P42/mnm IrO2(110) on I4/mmm SnF4(001) was studied in r2SCAN+rVV10 (remark: this method failed a lab check: work of separation), where its work of separation per unit area equals 0.436 J m⁻².

Within r2SCAN+rVV10, Ca2PI(0001)/GdNbO4(22-1) is found to have a work of separation per unit area of 0.615 J m⁻², a shortest nearest-neighbor distance across the interface of 2.40 Å and a potential step due to the interface dipole of 0.0553 eV.

Within HSE06 + spin-orbit coupling, the AlN/InAlN (In fraction 0.0625) heterojunction, coherently strained to (0001)-oriented GaN (remark: this method failed a lab check: barrier for holes) is found to have a VBO (AlN relative to In0.0625Al0.9375N) of 0.0409 eV.

Within r2SCAN+rVV10, Pt(100)/PaN(100) is found to have a work of separation per unit area of 4.85 J m⁻², a shortest nearest-neighbor distance across the interface of 2.62 Å and a contact potential difference (CPD) of 3.13 eV.

YPt3(100)/LaMg(100), coincidence cell 2 was studied in r2SCAN+rVV10, where its work of separation per unit area equals 4.30 J m⁻², its shortest nearest-neighbor distance across the interface equals 2.87 Å and its contact potential difference (CPD) equals 2.81 eV.

Within r2SCAN, Ba2Ti6O11N2 (Cm) is found to have an E_f of -3.11 eV/atom.

Au(110)/InGaO3(11-20), coincidence cell 2 was studied in r2SCAN+rVV10, where its shortest nearest-neighbor distance across the interface equals 2.35 Å and its potential step due to the interface dipole equals 0.438 eV.

C2/m TaAs2(10-1) on R-3m Ba3P2O8(01-15) was studied in r2SCAN+rVV10 with HSE06 band edges (remark: this method failed a lab check: a barrier's change between two metals on one substrate), where its Schottky barrier to the conduction band equals 3.96 eV and its Schottky barrier to the valence band equals 3.10 eV.

LaRh(010)/ZrGe2(021) was studied in r2SCAN+rVV10, where its work of separation per unit area equals 1.97 J m⁻², its shortest nearest-neighbor distance across the interface equals 2.47 Å and its contact potential difference (CPD) equals -1.94 eV.

Within r2SCAN with HSE06 band edges, HfO2 with an Au3Ba metal gate (remark: a learned potential made the glass; doubtful) is found to have a Schottky barrier to the valence band of 4.35 eV.

Within r2SCAN+rVV10 with HSE06 band edges, Xe(100) grown on SnTe(100) is found to have a VBO (Xe relative to SnTe) of -4.01 eV and a CBO (Xe relative to SnTe) of 2.71 eV.

Within r2SCAN+rVV10, AlF3(01-12)/polar orthorhombic ZrO2(110) is found to have a work of separation per unit area of 1.13 J m⁻², a shortest nearest-neighbor distance across the interface of 1.77 Å and a potential step due to the interface dipole of 1.99 eV.

SrNi2As2 (I4/mmm) was studied in PBEsol, where its E_f equals -0.70 eV/atom.

TaNi2(110)/NiSb(0001) was studied in r2SCAN+rVV10, where its shortest nearest-neighbor distance across the interface equals 2.33 Å and its contact potential difference (CPD) equals 0.257 eV.

Within r2SCAN+rVV10 with HSE06 band edges, Zn2V2O7(021) grown on cubic CdSe(110) is found to have a VBO (Zn2V2O7 relative to CdSe) of -1.97 eV and a CBO (Zn2V2O7 relative to CdSe) of 0.0936 eV.

LaNi2(100)/MgTe2(100) was studied in r2SCAN+rVV10, where its shortest nearest-neighbor distance across the interface equals 2.50 Å and its potential step due to the interface dipole equals -1.31 eV.

ordered Cd0.2Zn0.8S (P3m1) was studied in r2SCAN, where its mass per unit volume equals 4.29 g/cm3, its formation energy with respect to competing phases equals 23 meV atom⁻¹ and its cohesive energy equals 3.08 eV/atom.

Within r2SCAN+rVV10, Nb(110)/SrF2(110), coincidence cell 2 is found to have a shortest nearest-neighbor distance across the interface of 2.13 Å and a potential step due to the interface dipole of 2.56 eV.

LaBO3(101) grown on KCl(100) was studied in r2SCAN+rVV10 with HSE06 band edges, where its VBO (LaBO3 relative to KCl) equals 0.736 eV and its CBO (LaBO3 relative to KCl) equals 0.876 eV.

Within r2SCAN, Fe2Ni3 (C2/m) is found to have a largest atom-resolved magnetic moment of 3.03 μB, a saturation magnetic polarisation J_s of 1.67 T, an abs(P(E_F)) of 59 % and a ferromagnetic stabilization energy relative to the lowest competing magnetic order of 88 meV per magnetic atom. Experiment gives Fe0.4Ni0.6 (alloy, Fm-3m) a saturation moment per atom of 1.5 μB (magnetisation).

Within r2SCAN+rVV10, Cr(110) on ZrSiO4(100) (zircon structure) (remark: this method failed a lab check: a work of adhesion's change between two substrates) is found to have an interface separation energy of 1.42 J m⁻².

Within r2SCAN+rVV10, Fm-3m Au(111) on Pca21 HfO2(110), fit 3 is found to have a shortest nearest-neighbor distance across the interface of 2.33 Å and a potential step due to the interface dipole of 1.18 eV.

Within r2SCAN+rVV10 with HSE06 band edges, F-43m ErAuSn(110) on Pbam PbZrO3(100) (remark: 4f levels left out) is found to have a VBO (ErAuSn relative to PbZrO3) of 2.09 eV and a CBO (ErAuSn relative to PbZrO3) of -1.42 eV.

Ca4As2O(103)/Sb2Se3(100) was studied in r2SCAN+rVV10, where its work of separation per unit area equals 0.959 J m⁻², its shortest nearest-neighbor distance across the interface equals 2.38 Å and its potential step due to the interface dipole equals -0.327 eV.